How well do first-principles methods describe Ca2CO4 (Pnma)?

Volume: calculated: a learned potential, on a structure that the potential relaxed and DFT didn't, by a learned potential, on a structure that it relaxed and DFT didn't 13.3 Å³/atom | measured: 9.22 Å³/atom (diffraction)